First-principles data

[DFT (LDA)] ZrMoSe3Te (P3m1), S replacing Se (site 3 of 3), site fraction 1/12 (remark: doubtful: it includes the strain energy of another functional's geometry): substitution energy = -0.64 eV
[DFT (LDA)] Sn6Ge9Si (Cm), neutral Ge interstitial, 32-atom cell, from the pure elements (remark: doubtful: it includes the strain energy of another functional's geometry): formation energy = 1.91 eV
[DFT (LDA)] (110)-oriented NaCl-type SnAs surface, slab thickness = 16.2 Å: work function = 4.68 eV
[hybrid DFT (HSE06)] CaMgIn (I4/mmm), neutral In vacancy, 30-atom cell: density of states within about 0.4 eV of the Fermi level = 0.507 states/eV per atom
[HSEsol] HgZn4Te5 (I-4m2), (100) surface, 6.5 Å film: calculated band gap = 2.06 eV
[r2SCAN+SOC] SrAg6In4 (P3), Ge substituting for In (11-fold site), 1 in 12 (remark: doubtful: it includes the strain energy of another functional's geometry): substitution energy = 0.50 eV
[HSEsol] CoAl (P2_13): calculated band gap = 0.46 eV [experimental value: CoAl (Pm-3m): band gap 0 eV (metallic, no gap)]
[r2SCAN+D3(BJ)] Hf3Zr2S4Se6 (Cm), sheet, 2 layers: calculated band gap = 0.94 eV
[SCAN+rVV10] TaSe2, neutral Se-on-Ta antisite in a sheet, 36-atom cell: work function = 5.53 eV
[LAK] MgB7 (Imma): calculated widest gap near the Fermi level = 1.844 eV, calculated gap between filled and empty levels = 1.844 eV [experimental value: band gap 1.9 eV (single crystal, UV-vis spectroscopy)]
[DFT (r2SCAN)] La6RuNi4Al3Sn (P-6m2), neutral Ru on the Al site, cell size N_atoms = 30 (remark: doubtful: the average over energy may be far from the value at the Fermi level itself, and can even change the other way): density of states within about 0.4 eV of the Fermi level = 0.767 states/eV per atom
[DFT (r2SCAN)] MgHgGePbP4 (I-4): bulk modulus = 64 GPa
[EV93] (100)-oriented CuAsSe2 surface (Pna2_1), slab thickness = 11.4 Å (remark: doubtful: the cell's symmetry or starting geometry may have kept it from a lower structure): ionization potential = 4.26 eV
[DFT-PBEsol] EuIn4 (C2/m): volume = 26.4 Å³/atom [experimental value: volume 27.29 Å³/atom (diffraction)]
[DFT (r2SCAN)] BeHgS2 (P-4m2), Ga replacing Be, site fraction 1/8: substitution energy = 1.69 eV
[DFT (r2SCAN)] PtPd3Te8 (P-3m1): lattice constant a = 4.061 Å, lattice constant c = 21.25 Å
[WC] rutile VO2 (P42/mnm): density of states within about 0.4 eV of the Fermi level = 0.563 states/eV per atom, spin polarisation near the Fermi level = 75.02 %, largest spin moment on one atom = 0.987 μB
[r2SCAN+D3(BJ)] NbAsSe5 (P2_1/m), 2D sheet, layer number N = 1: formation energy = -0.40 eV/atom
[hybrid DFT (HSE06)] (001)-oriented LiInF3 surface (P-1), slab thickness = 13.2 Å: work function = 5.39 eV
[HISS] CsHg2GaSe4 (I222): calculated smallest direct gap = 2.751 eV
[BEEF-vdW] BaZnSi (P6_3/mmc): density of states within about 0.2 eV of the Fermi level = 0.283 states/eV per atom
[DFT (r2SCAN)] Sr4SnO6 (R-3c), In replacing Sn, site fraction 1/4: substitution energy = 2.45 eV
[HISS] (010)-oriented Sr2PbO4-type Cd2SnO4 surface, slab thickness = 9.9 Å: calculated smallest direct gap = 2.983 eV
[DFT-PBEsol] ScI3, Ti replacing Sc in a sheet, site fraction 1/8: electron affinity = 4.66 eV
[DFT (r2SCAN)] Pd4Ga3Ge (R3), Pb substituting for Ga, 1 in 12: density of states within about 0.4 eV of the Fermi level = 0.253 states/eV per atom
[hybrid DFT (HSE06)] (001)-oriented PdHg surface (P2_13), slab thickness = 7.8 Å: calculated band gap = 0.00 eV
[DFT (r2SCAN)] (101)-oriented SrYSe2F surface (P4/nmm), slab thickness = 7.8 Å: surface energy = 0.64 J/m2
[DFT-PBEsol] MnFeGe (P31m), Al replacing Ge (next to 6 Fe and 3 Mn), site fraction 1/9: density of states within about 0.4 eV of the Fermi level = 0.859 states/eV per atom, spin polarisation near the Fermi level = -9.14 %, net spin moment of the cell = 40.81 μB, largest spin moment on one atom = 2.924 μB
[r2SCAN+rVV10] AcSCl (F-43m): volume = 28.9 Å³/atom
[mBEEF] (110)-oriented MgNb2Ir3 surface (P4/mmm), slab thickness = 8.3 Å: work function = 4.54 eV
[r2SCAN-L] ScZrRu2 (Fm-3m), (110) surface, 9.0 Å film: density of states within about 0.2 eV of the Fermi level = 0.893 states/eV per atom
[DFT-PBEsol] HfPt2Ag (P4/mmm): density of states within about 0.4 eV of the Fermi level = 0.272 states/eV per atom